DFT-r2SCAN gives Ba2CaRuSb3 [P1] a density of 5.62 g/cm³, an energy above competing phases of 80 meV/atom, a cohesive energy of 3.82 eV/atom and a states at Fermi level of 0.21 per eV per atom.
DFT-r2SCAN predicts that tetragonal Tb2FeNiC2 [P4_2/mcm] has a volume of 16 Å³/atom.
DFT-r2SCAN gives hexagonal MnCoGe [P6_3mc] a density of 8.05 g/cm³, an energy above competing phases of 66 meV/atom, a cohesive energy of 4.12 eV/atom and a states at Fermi level of 0.35 per eV per atom.
DFT-r2SCAN predicts that hexagonal HfZr2N4 [P6_3/mmc] has a density of 7.63 g/cm³, an energy above competing phases of 55 meV/atom and a cohesive energy of 7.05 eV/atom.
r²SCAN+U gives rhombohedral NiCr2ZrO6 [R3] (remark: the magnetic order is undecided) a net magnetic moment of 0.2 μB/atom.
r²SCAN+U gives monoclinic ZrV2O6 [C2/m] a largest atomic moment of 0.78 μB, a magnetisation of 0.00 T and a lead of parallel spins over the best other order of -18 meV per magnetic atom.
r²SCAN+U predicts that Li2Fe3O5 [C2/m] has a net magnetic moment of 0.0 μB/atom.
DFT-r2SCAN predicts that rhombohedral BaIn2Pb2Sb2 [R-3m] has a net magnetic moment of 0.0 μB/atom.
r²SCAN+U gives tetragonal copper aluminate (CuAl2O4) [P4_2/mcm] a formation energy of -2.5 eV/atom. When CuAl2O4 (Fd-3m) is measured, the formation enthalpy is -1824 kJ/mol (powder, DSC of the reaction with CO).
DFT-r2SCAN gives Na4HgNiO3 [P4/mmm] a volume of 16 Å³/atom.
DFT-r2SCAN predicts that VMoCoAgZnSi [P1] (remark: the magnetic order is undecided) has a largest atomic moment of 0.46 μB and a magnetisation of 0.01 T.
DFT-HSE06 predicts that BaMn2N2 [I4/mmm] has a calculated least direct gap of 1.53 eV and a density of 6.07 g/cm³.
r²SCAN+U predicts that monoclinic Cr2NbO6 [P2/c] has a density of 4.72 g/cm³, an energy above competing phases of 66 meV/atom and a states at Fermi level of 0.06 per eV per atom.
DFT-r2SCAN predicts that a trigonal LiCaFeF6(11-20) slab [P-31c] has a surface energy of 0.7 J/m2.
DFT-r2SCAN predicts that GaAlO3 [R3c] has a calculated least direct gap of 4.90 eV. As measured, GaAlO3 (alloy, R-3c) has a band gap of 6.45 eV (film, XPS energy-loss onset).
DFT-r2SCAN gives monoclinic Cu3RuO5 [P2_1/c] a density of 6.65 g/cm³, an energy above competing phases of 104 meV/atom and a cohesive energy of 4.38 eV/atom.
r²SCAN+U+rVV10 gives monoclinic CuMnO2 [C2/m] a net magnetic moment of 0.0 μB/atom.
DFT-r2SCAN predicts that orthorhombic ZnInGeN3 [Pna2_1] has a formation energy of -0.2 eV/atom.
r²SCAN+rVV10 predicts that monoclinic ZnAl2GeSe6 [Cc] has a calculated least direct gap of 1.92 eV.
r²SCAN+DMFT at 600 K with a fixed double counting gives rhombohedral HfCo3 [R-3m] (double counting: fixed, kelvin: 600) a magnetic ions' share of the states at the poorer edge of the gap by DMFT, taken as 0 if there is no gap or a wide band sets it of 0.00 %.
DFT-r2SCAN predicts that hexagonal iron trifluoride (FeF3) [P6/mmm] has a formation energy of -2.6 eV/atom. In the lab, FeF3 (R-3c) shows a formation enthalpy of -1042 kJ/mol (298 K).
DFT-r2SCAN gives monoclinic Y9C [P2_1/m] a volume of 31 Å³/atom.
r²SCAN+U+rVV10 gives orthorhombic NaFeBr4 [P2_12_12_1] a volume of 30 Å³/atom.
r²SCAN+rVV10 gives trigonal Bi4Te5 [P-3m1] a density of 7.74 g/cm³, an energy above competing phases of 2 meV/atom, a cohesive energy of 2.77 eV/atom and a states at Fermi level of 0.01 per eV per atom.
r²SCAN+U+rVV10 gives LiCu4Mg27O32 [Pm-3m] a volume of 9 Å³/atom.
r²SCAN+U gives Cu4FeGa3Rh2O11 [P3m1] (remark: the magnetic order is undecided) a largest atomic moment of 3.56 μB and a magnetisation of 0.00 T.
DFT-r2SCAN gives W2FeB2 [P4/mbm] a formation energy of -0.4 eV/atom.
r²SCAN+U gives monoclinic vanadium(III) oxyfluoride (VOF) [P2_1/c] a largest atomic moment of 1.56 μB, a magnetisation of 0.00 T and a lead of parallel spins over the best other order of -11.4 meV per magnetic atom.
r²SCAN+rVV10 gives monoclinic InSbTe3 [P2_1/m] a formation energy of -0.3 eV/atom.
r²SCAN+rVV10 gives tetragonal Li4Pm2TlIn [P4/mmm] a formation energy of -0.4 eV/atom.
DFT-r2SCAN gives monoclinic MgB10H8 [C2/c] a volume of 14 Å³/atom.
DFT-r2SCAN predicts that orthorhombic Ba2Sc2Te5 [Pnma] has a formation energy of -1.7 eV/atom.